Simulation summary

Q: What does r²SCAN+rVV10 give for BaIn2Te4 (Ama2)?
A: The formation energy is -0.95 eV/atom.

Task: estimate the r²SCAN+rVV10 result for Cs2As4O7 (Imm2).
Answer: formation energy -1.46 eV/atom

Q: What does DFT-r2SCAN give for ScSiB3O8 (P21/c)?
A: The formation energy is -2.89 eV/atom.

Task: estimate the DFT-r2SCAN result for CsCl-type PdY.
Answer: formation energy -0.89 eV/atom
In the lab, PdY (phase not stated) shows a formation enthalpy of -190 kJ/mol (298 K, high temperature calorimetry).

Q: What does DFT-PBEsol give for NiNaSb2 (P-3m1)?
A: The formation energy is -0.29 eV/atom.

Task: estimate the DFT-PBE result for RhTaGe (Pnma).
Answer: formation energy -0.54 eV/atom

Q: What does r²SCAN+rVV10 give for AgKTe (Pnma)?
A: The formation energy is -0.73 eV/atom.

Q: What does r²SCAN+rVV10 give for Pd6TlTe2 (I4mm)?
A: The formation energy is -0.33 eV/atom.

Q: What does DFT-r2SCAN give for ZnRh2Ca2 (C2/c)?
A: The formation energy is -0.46 eV/atom.

Task: estimate the DFT-r2SCAN result for TiSb (P6/mmm).
Answer: formation energy -0.52 eV/atom
In experiments on TiSb (P63/mmc), the formation enthalpy is -127 kJ/mol (give or take 0.025, at 298 K, by direct synthesis calorimetry).

Q: What does r²SCAN+rVV10 give for Sr3Mn4Hg2P6 (C2/m)?
A: The formation energy is -0.81 eV/atom.

Q: What does HSE06+D3 give for BiBr3 (R-3)?
A: The formation energy is -0.76 eV/atom.
In the lab, BiBr3 (P21/c) shows a formation enthalpy of -271.96 kJ/mol (298 K).